First-principles data

r2SCAN gives indium on the tin site (site 1 of 2) in a sheet of tantalum tin selenide (TaSn3Se8) (1/6 substitution) an a-axis length of 6.656 Å, a b of 7.620 Å, a vertical distance between the top and bottom atoms of 3.164 Å, an average of the 6 shortest interatomic distances from the doping site of 2.777 Å and a relative variation of the area per atom of -0.290 %.
r2SCAN predicts that hafnium on the niobium site in tantalum niobium phosphide (TaNbP4) in Cm (1/6 substitution) has an a-axis length of 8.887 Å, a b of 3.291 Å, a c-axis length of 7.571 Å, an average of the 11 shortest interatomic distances from the doping site of 2.802 Å and a relative change in volume per atom of 0.606 %.
PBEsol predicts that indium aluminum phosphide (InAl2P3) in P3m1 has an a-axis length of 3.962 Å, a c-axis length of 9.715 Å, a crystal density of 3.290 g/cm³, an avg. NN distance r_NN of 2.389 Å and an In–neighbour distance averaged over the 4 closest atoms of 2.499 Å.
PBE predicts that bismuth on the magnesium site in MgHf2N3I in P4/mmm (1/4 substitution) has an a-axis length of 3.209 Å, a c-axis length of 10.56 Å, an average of the 6 shortest interatomic distances from the doping site of 2.389 Å and a relative change in volume per atom of 2.097 %.
r2SCAN gives germanium on the antimony site (next to 2 Ga and 2 In) in indium gallium aluminum antimonide (InGa2AlSb4) in Pmm2 (12.5% Ge-doped) an a-axis length of 4.359 Å, a b of 4.332 Å, a c-axis length of 12.57 Å, an average of the 4 shortest interatomic distances from the doping site of 2.560 Å and a relative change in volume per atom of -2.762 %.
r2SCAN predicts that V substituting for W in hexagonal WSi2 in P6222 (1 in 9) has an a-axis length of 4.585 Å, a c-axis length of 6.554 Å, an average of the 10 shortest interatomic distances from the doping site of 2.580 Å and a relative change in volume per atom of -0.686 %.
PBEsol predicts that intermetallic CoPd2Ni in R3m has an a-axis length of 2.641 Å, a c-axis length of 50.56 Å, a crystal density of 10.78 g/cm³, an avg. NN distance r_NN of 2.543 Å and a Co–neighbour distance averaged over the 12 closest atoms of 2.619 Å.
r2SCAN gives Au substituting for Zn in Mg3ZnO4 in C2/m (1 in 4) an a-axis length of 10.02 Å, a b of 3.025 Å, a c-axis length of 5.192 Å, an average of the 6 shortest interatomic distances from the doping site of 2.288 Å and a relative change in volume per atom of 3.067 %.
PBEsol predicts that aluminum gallium arsenide (Al2GaAs3) in Cc has an a-axis length of 6.965 Å, a b of 12.06 Å and a c-axis length of 6.965 Å.
PBE+D3(BJ) gives tantalum tin selenide (TaSnSe4) in C2/m an a-axis length of 13.60 Å, a b of 3.628 Å, a c-axis length of 12.99 Å, a crystal density of 7.265 g/cm³, an avg. NN distance r_NN of 2.638 Å and a conventional unit cell angle β of 118.7 °.
LDA gives half-Heusler LuPtBi in F-43m an a-axis length of 6.514 Å, a crystal density of 13.92 g/cm³, an avg. NN distance r_NN of 2.821 Å and a minimum distance between any two atoms of 2.821 Å. When it is measured, a = 6.586 Å (295 K, powder X-ray diffraction refinement).
PBE gives Lu2Sc3N5 in Immm an a-axis length of 3.255 Å, a b of 4.608 Å, a c-axis length of 16.27 Å, a crystal density of 7.549 g/cm³, an avg. NN distance r_NN of 2.280 Å and a minimum distance between any two atoms of 2.250 Å.
r2SCAN gives chlorine on the nitrogen site (next to 2 Nb and 4 Ta) in tantalum niobium nitride (Ta2NbN3) in Amm2 (1/15 substitution) an a-axis length of 2.912 Å, a b of 2.971 Å, a c-axis length of 15.46 Å, an average of the 6 shortest interatomic distances from the doping site of 2.360 Å and a relative change in volume per atom of 2.882 %.
PBEsol predicts that WMo2Ge6 in C2/m has an a-axis length of 8.822 Å, a b of 3.297 Å and a c-axis length of 9.895 Å.
r2SCAN+D3(BJ) gives HfZrSn2S4Se4 in C2/m an a-axis length of 12.18 Å, a b of 7.432 Å, a c-axis length of 8.758 Å and a conventional unit cell angle β of 132.4 °.
PBEsol gives iodine on the bromine site in CaCl2-type CaBr2 in Pnnm (1/16 substitution) an a-axis length of 6.547 Å, a b of 6.892 Å, a c-axis length of 4.320 Å, an average of the 3 shortest interatomic distances from the doping site of 3.061 Å and a relative change in volume per atom of 1.677 %.
r2SCAN gives aluminum on the magnesium site in intermetallic Mg2Sc in P63/mmc (6.25% Al-doped) an a-axis length of 3.234 Å, a c-axis length of 15.45 Å, an average of the 12 shortest interatomic distances from the doping site of 3.166 Å and a relative change in volume per atom of -1.516 %.
r2SCAN predicts that gold on the palladium site in palladium silicide (Pd2Si) in Fm-3m (1/16 substitution) has an a-axis length of 5.709 Å, an average of the 4 shortest interatomic distances from the doping site of 2.518 Å and a relative change in volume per atom of 1.010 %.
PBE gives SnGe2Se2Te in P3m1 an a-axis length of 4.147 Å and a c-axis length of 10.72 Å.
PBEsol gives In2AlPSb2 in Cm an a-axis length of 14.36 Å, a b of 4.366 Å, a c-axis length of 6.153 Å, a crystal density of 5.041 g/cm³, an avg. NN distance r_NN of 2.531 Å and a conventional unit cell angle β of 114.9 °.
PBE predicts that Pt in I4/mmm (at a (001) biaxial strain of -1%) has an a-axis length of 2.777 Å and a c-axis length of 4.026 Å.
PBE gives Zn substituting for Co in Fe5Co2 in Fmmm (25% Zn) an a-axis length of 2.863 Å, a b of 4.026 Å, a c-axis length of 28.22 Å, an average of the 8 shortest interatomic distances from the doping site of 2.504 Å and a relative change in volume per atom of 1.030 %.
PBEsol predicts that N substituting for O (next to 1 Ir and 2 Ti) in TiIrO4 in Cmmm (1 in 16) has an a-axis length of 6.430 Å, a b of 6.467 Å, a c-axis length of 3.062 Å, an average of the 3 shortest interatomic distances from the doping site of 1.939 Å and a relative change in volume per atom of 0.340 %.
PBEsol gives hafnium at a substitutional site in hcp Ti (6.25% Hf-doped) an a-axis length of 2.911 Å, a c-axis length of 4.616 Å, an average of the 12 shortest interatomic distances from the doping site of 2.917 Å and a relative change in volume per atom of 1.915 %.
PBEsol predicts that phosphorus on the silicon site (site 6 of 8) in Ge3Si4 in Imm2 (1/16 substitution) has an a-axis length of 3.929 Å, a b of 3.920 Å, a c-axis length of 38.37 Å, an average of the 4 shortest interatomic distances from the doping site of 2.341 Å and a relative change in volume per atom of -0.706 %.
r2SCAN gives orthorhombic RuB2 an a-axis length of 2.870 Å, a b of 4.646 Å and a c-axis length of 4.040 Å. Experiment gives it a = 4.645, b = 2.865, c = 4.046 Å (orthorhombic layered, puckered boron honeycomb, powder x-ray diffraction, on the paper's own axes).
PBEsol gives intermetallic PtCuAl4 in P4/mmm an a-axis length of 4.115 Å and a c-axis length of 5.825 Å.
PBEsol gives intermetallic NiAl3 in P-6m2 an a-axis length of 2.819 Å and a c-axis length of 8.250 Å.
PBEsol predicts that aluminum gallium nitride (AlGa3N4) in Cm has an a-axis length of 11.65 Å, a b of 3.164 Å, a c-axis length of 5.476 Å, a crystal density of 5.446 g/cm³, an avg. NN distance r_NN of 1.919 Å and a conventional unit cell angle β of 118.0 °.
PBEsol gives gallium on the tin site (site 1 of 3) in Sn3GeO8 in Pmmm (1/6 substitution) an a-axis length of 3.118 Å, a b of 6.582 Å, a c-axis length of 6.633 Å, an average of the 6 shortest interatomic distances from the doping site of 2.019 Å and a relative change in volume per atom of -1.756 %.
PBE+D3(BJ) gives platinum nickel telluride (PtNiTe2) in R3m an a-axis length of 3.886 Å and a c-axis length of 18.98 Å.
PBEsol predicts that In4SbP3 in P-43m has an a-axis length of 6.041 Å.